Within DFT-r2SCAN, Sr2CuNiCoFeN4 (space group P1) is found to have a net magnetization of 0.2 μB per atom.
The (201) surface of Ti4MnGaAl2 (space group P4/mmm) was studied in DFT-r2SCAN, where its work function φ equals 4.4 eV.
SrCaTa2O6 (space group Pmc21) was studied in DFT-r2SCAN, where its net magnetization equals 0.0 μB per atom.
Within vdW-DF3-opt2, Sb2Te2S (space group R-3m, No. 166) is found to have an atomic volume of 30 Å3/atom.
TiW2O7 (space group C2/c, No. 15) was studied in HSE06+D3, where its density equals 7.95 g/cm³.
CeVO4 (space group P2/c) was studied in DFT-HSE06, where its calculated electronic band gap equals 1.3 eV. Measurements on CeVO4 (I41/amd) find a band gap of 1.8 eV (powder, diffuse reflectance).
Within DFT-r2SCAN, CaAg2WS4 (space group Pca21, No. 29) is found to have an E_f of -1.0 eV atom⁻¹.
Within DFT-r2SCAN, Zn3In2N4 (space group R-3m, No. 166) is found to have a density of 6.26 g/cm³, a cohesive energy per atom of 3.17 eV atom⁻¹ and a density of states at the Fermi energy of 0.085 per eV per atom.
Within DFT-r2SCAN, TlRuO4 (space group P21/c) is found to have a net magnetization of 0.0 μB per atom.
Within DFT-r2SCAN, LiAlB4C4 (space group P21/c, No. 14) is found to have a density of 2.49 g/cm³, an energy relative to competing phases of 38 meV atom⁻¹ and a cohesive energy per atom of 6.23 eV atom⁻¹.
Within r²SCAN+rVV10, GeSi2Te5 (space group Cmcm, No. 63) is found to have an atomic volume of 33 Å3/atom.
CaSn3Se4 (space group Pm-3m, No. 221) was studied in r²SCAN+rVV10, where its net magnetization equals 0.0 μB per atom.